VMoGe$_4$ in P2$_1$/m, uniaxially strained by -3% along [100] by GGA-PBEsol → calculated band gap 0.00 eV
MgCd$_5$S$_3$Se$_3$ in P3m1 by HSE06@PBE → calculated band gap 1.63 eV
Ga$_3$AlO$_6$ in Cm, +2% [010] uniaxial strain, lateral dimensions fixed by HSE06@PBE → calculated band gap 4.36 eV; vs observed: Al0.5Ga1.5O3 (alloy, monoclinic beta, C2/m): band gap 5.15 eV (film, XPS energy loss onset)
Cu2GaAlO4 in P2/m, at 5 GPa by GGA-PBE → calculated band gap 1.40 eV; vs observed: CuAl0.5Ga0.5O2 (alloy, R-3m) at ambient pressure: band gap 2.84 eV (optical absorption)
ZrGeSi$_2$O$_8$ in C2/m, 8 GPa by GW (G0W0 from PBE) → calculated band gap 5.11 eV
SnSrHf$_2$O$_6$ in P4/mmm by GGA-PBE → calculated band gap 2.98 eV
WMo$_3$S$_8$ in Pmm2 by GW (G0W0 from PBE) → calculated band gap 1.28 eV
ZrSSe in P-3m1 by GFN1-xTB (tight binding) (remark: doubtful: it relaxed to a cell whose proportions differ from the given one's by over 8%) → calculated band gap 0.16 eV; vs observed: band gap 1.46 eV (single crystal, n-type, approximate)
MoGe$_2$ (molybdenum digermanide) in Pnma by RPBE → calculated band gap 0.00 eV; vs observed: MoGe2 (phase not stated): band gap 0 eV (metallic, no gap)
SnGeSi$_2$O$_8$ in Immm by r²SCAN → calculated band gap 3.34 eV
Os$_2$Si$_3$ (osmium sesquisilicide) in Pbcn, (001) plane strained biaxially by +1.5% by PBE0@PBE → calculated band gap 2.50 eV; vs observed: unstrained Os2Si3 (orthorhombic, Pbcn): band gap 2.3 eV
Cu$_2$InAlO$_4$ in P-3m1 by GW (G0W0 from PBE) → calculated band gap 1.67 eV
B2 nickel monoaluminide in Pm-3m, 3 GPa by r2SCAN+rVV10 → calculated band gap 0.00 eV; vs observed: NiAl (CsCl structure, Pm-3m) at ambient pressure: band gap 0 eV (metallic, no gap)
In$_2$PAs in P3m1 by GGA-PBEsol (remark: doubtful: so small a gap may close between the k-points) → calculated band gap 0.10 eV
Ba$_2$PbO$_4$ (barium orthoplumbate) in I4/mmm, same cell size and shape as Ba$_2$SnO$_4$ by vdW-DF → calculated band gap 1.09 eV; vs observed: unstrained Ba2PbO4 (I4/mmm): band gap 1.45 eV (powder, diffuse reflectance)
Ba2HfRuO6 in P4/mmm, +1.6% biaxial strain in the (001) plane by WC (remark: not the ground state) → calculated band gap 0.00 eV
SnGe$_5$Si$_2$ in P3m1, -1.5% [0001] uniaxial strain, lateral dimensions fixed by GGA-PBEsol → calculated band gap 0.00 eV
BN (boron nitride) in P-6m2, uniaxially strained by +1% along [11-20] by GW (G0W0 from PBE) → calculated band gap 5.75 eV; vs observed: unstrained BN (P-6m2): optical gap 6.04 eV (deep-UV cryogenic micro-photoluminescence of the exciton)
NiCu$_3$ in R-3m, (0001) plane strained biaxially by -1% by GGA-PBEsol → calculated band gap 0.00 eV; vs observed: unstrained Cu0.75Ni0.25 (alloy, Fm-3m): band gap 0 eV (metallic, no gap)
SnSi$_5$ in P2$_1$/m, +2% biaxial (001) strain at constant perpendicular cell length by HSE03 → calculated band gap 0.77 eV
Ga$_2$SbB$_3$N$_6$ in R3, 3 GPa by rev-vdW-DF2 → calculated band gap 1.77 eV
Al$_2$PAs in P3m1 by DFT-LDA → calculated band gap 1.58 eV
SrY$_2$CoO$_5$ in Immm by GGA-PBEsol → calculated band gap 0.00 eV
ZnGeSb$_2$ in R3m by HSE → calculated band gap 0.00 eV